Calculated properties

| formula | symmetry | system | method | remark | result | experiment |
|---|---|---|---|---|---|---|
| Mg3Al14O24 | #164 | (01-12) surface | r²SCAN | may be polar | surface energy 1.64 J/m2 | - |
| Ba2Ti13O22 | Cc | - | r²SCAN+U | - | computed least direct gap 0.75 eV | - |
| Tl2GeO3 | P63/mmc | (0001) surface | r²SCAN | - | surface energy 0.14 J/m2 | - |
| AgBi16Zr15O56 | #1 | - | r²SCAN | the magnetic order is undecided | largest atomic moment 0.40 μB; magnetisation 0.01 T | - |
| HoNiSi2 | #71 | - | r²SCAN | 4f moments left out | magnetic moment 0.00 μB/atom | - |
| delafossite AgCoO2 | R-3m | - | r²SCAN+U | - | computed band gap 1.71 eV | - |
| Pd6Ge2Bi | #189 | - | r²SCAN | - | adsorption energy of H by r2SCAN -0.36 eV | - |
| CuP15 | #2 | - | r²SCAN | - | formation energy -0.05 eV/atom | - |
| B1 indium monoarsenide | - | (210) surface | r²SCAN | - | surface energy 0.50 J/m2 | InAs (F-43m): surface energy 0.43 J/m² (single crystal, (110) face, indentation) |
| Cs5Mo4SbO16 | P-1 | - | r²SCAN | - | formation energy -2.18 eV/atom | - |
| Sm3IrIn5 | #189 | - | PBEsol | - | shear modulus 45 GPa; Young's modulus 112 GPa | - |
| CuBe3AlO5 | #160 | - | r²SCAN | - | magnetic moment 0.00 μB/atom | - |
| ordered In0.2Al0.8N | #36 | - | r²SCAN | - | shear modulus 113 GPa; Young's modulus 283 GPa | - |
| Ni2Cu2Zn3Sn | #224 | - | r²SCAN | - | bulk modulus 143 GPa | - |
| TiNb2S6 | #164 | - | r²SCAN+rVV10 | - | formation energy -1.32 eV/atom | - |
| Ba3PtZrSe3S3 | #9 | K_Ba | r²SCAN, against HSE06's band edges | - | defect's donor level, below the conduction-band bottom 1.96 eV; defect's acceptor level, above the valence-band top 0.42 eV; defect's deepest level, from the nearer band edge 0.42 eV; peak energy of the acceptor's emission 1.55 eV; defect's classical barrier to capture 1.43 eV | - |
| HfMnP | #189 | - | r²SCAN | - | volume 14.4 Å³/atom | - |
| AgS2 | #205 | - | r²SCAN+rVV10 | - | density 4.89 g/cm³; energy above competing phases -39 meV/atom; cohesive energy 3.20 eV/atom; states at Fermi level 0.44 per eV per atom | - |
| HfGeO4 | I41/a | - | HSE06 | - | computed band gap 6.24 eV | - |
| KMo3Si6N12 | P-62m | - | r²SCAN+rVV10 | - | mean surface energy of the equilibrium shape 0.53 J/m²; share of the equilibrium shape on its main form of face 83 %; flatness of the equilibrium shape 9.77; elongation of the equilibrium shape 1; sphericity of the equilibrium shape 0.45 | - |
| Cs2Mg19Te20 | #115 | - | r²SCAN+rVV10 | - | bulk modulus 35 GPa | - |
| Hf (hafnium metal) | #225 | - | r²SCAN | - | shear modulus 49 GPa; Young's modulus 128 GPa | Hf (hcp, P63/mmc): shear modulus 55.8 GPa, Young's modulus 140 GPa (293 K) |
| SrBi2O2F4 | I4/mmm | - | G0W0@r²SCAN (with r²SCAN's spin-orbit coupling added) | - | computed least direct gap by G0W0 with spin-orbit coupling 4.51 eV; computed excess of the least direct gap over the band gap by G0W0 with spin-orbit coupling 0.31 eV | - |
| CsSnCl3 (caesium tin chloride) | #62 | - | HSE06 | - | volume 34.8 Å³/atom | CsSnCl3 (Pm-3m): volume 33.35 Å³/atom (diffraction) |
| CaAl2S4 (calcium thioaluminate) | #164 | - | r²SCAN | - | computed band gap 2.26 eV | CaAl2S4 (Fddd): band gap 4.83 eV (single crystal, 13 K, optical absorption) |
| GaAlN2 | Pna21 | - | r²SCAN | - | density 4.75 g/cm³; energy above competing phases 2 meV/atom; cohesive energy 5.13 eV/atom | - |
| Y2O2(O2) | #12 | - | r²SCAN+rVV10 | - | volume 12.7 Å³/atom | Y2O2(O2) (P21/c): volume 17.16 Å³/atom (diffraction) |
| Ba24Zr3RuO31S | #8 | - | r²SCAN | the magnetic order is undecided | magnetic moment 0.03 μB/atom | - |
| Ga3AsS3 | #160 | - | r²SCAN | - | binding energy of a hydrogen-like donor 30.4 meV; orbital radius of a hydrogen-like donor 21.0 Å; static permittivity that screens a point charge 11.2 | - |
| Ca4CdO5 | #87 | Na_Ca | the study of a defect (r²SCAN, against HSE06's band edges, with one trapped carrier's self-interaction removed) | - | defect's formation energy in mid-gap, under the growth that favours it -0.57 eV | - |
| Tb2MgZrO6 | #14 | - | r²SCANh | 4f moments left out | magnetic moment 0.00 μB/atom | - |
| Ba15PbCu8W8O48 | #6 | - | r²SCAN+U | - | magnetic moment 0.00 μB/atom | - |